Calculated properties

| Formula | Space group | Method | Remark | Mean atomic volume [A^3/atom] | experiment |
|---|---|---|---|---|---|
| In3B2P4Sb | R3m | r2SCAN meta-GGA | - | 20.6 | - |
| rhombohedral FeF3 | R-3c | r2SCAN meta-GGA | not the ground state | 12.5 | volume 12.98 Å³/atom (diffraction) |